DFT results

B1 indium mononitride was studied in GFN1-xTB (tight binding), where its GH equals 71.92 GPa, its E_Hill equals 180.8 GPa, its energy difference ΔE with respect to the wurtzite phase equals 126.2 meV/atom, its ν_VRH equals 0.257, its longitudinal sound velocity vl (polycrystalline) equals 5.428 km/s and its S-wave velocity of the polycrystalline material equals 3.106 km/s. Experimentally, GaAs (F-43m) has a shear modulus of 48.7 GPa, a Young's modulus of 120 GPa (zincblende), a C11 of 118.8 GPa (single crystal, 300 K), a C12 of 53.84 GPa (single crystal, 298 K) and a C44 of 59.8 GPa (300 K). Within PBE, GaAs (gallium monoarsenide) is found to have a GH of 40.59 GPa, an E_Hill of 99.65 GPa, a C11 of 99.35 GPa, a C12 of 41.70 GPa and a C44 of 51.07 GPa.